formula	space group	case	theory	result	observed
Sr2BN2F	Pnma	-	r2SCAN meta-GGA	net magnetic moment μ 0.00 Bohr magnetons per atom	-
Th5N6H2	R-3m	-	HSE06 hybrid DFT	computed energy band gap 2.68 eV	-
Si–O–Si(CH2) dimer capped with H3CO (left) and NH2 (right) at +2% applied strain	-	-	DFT (PBE)	destabilisation due to strain and steric congestion 0.82 eV per dimer	-
Br|Si2Ge1|CH3 at +1% strain with 5×10¹² holes per cm²	-	-	VASP (PBE, rigid bands)	ΔEg (Stark) -87 meV	-
Si: the Si(001) surface with 3 Ge added, structure 274d1b	-	-	our DFT code (PBEsol)	energy relative to the initial configuration -1.14 eV	-
Sb3O4Cl	P2/c	-	r2SCAN meta-GGA	V/N 18.3 A^3/atom	-
LiAlS2	Pna21	point defect P_S	the study of a defect (r²SCAN, against HSE06's band edges)	defect formation energy E_f (EF at midgap, most favorable chemical potentials) 1.29 eV	-
charge-neutral OV centre with a pair of back-site germanium atoms in 3C-SiC subjected to (+2, +2, +2)% strain	-	-	VASP (PBE, k-mesh)	zero-phonon transition energy 0.8860 eV; Huang-Rhys (HR) factor S 0.999; Stark dipole Δμz -1.25 D	-
SrAuBi	P4/nmm	(001) surface	r²SCAN+rVV10	surface formation energy 0.43 J/m2	-
BiHg4S2Cl5	P21	-	HSE06+D3	V/N 27.7 A^3/atom	-
Mo5AlSi9H	C2	no spin	r2SCAN meta-GGA	formation energy from the elements -0.37 eV atom⁻¹	-
Cu2BeS2	P41212	-	HSE06 hybrid DFT	computed energy band gap 2.07 eV	-
CuTi2TaS6 (11-20)	R-3	-	r²SCAN+rVV10	surface formation energy 0.65 J/m2	-
CuAu-ordered CuGaS2	-	no spin	r2SCAN meta-GGA	V/N 18.6 A^3/atom	CuGaS2 (I-42d): volume 18.72 Å³/atom (diffraction)
platinum with successive overlayers of Co2, Pt2 and Ag2	-	-	Quantum ESPRESSO (ultrasoft)	work function (WF) 4.78 eV; work of separation of the capping layer 5.11 J/m2	-
Sc2Sb	P4/nmm	-	DFT (PBE)	net magnetic moment μ 0.11 Bohr magnetons per atom	-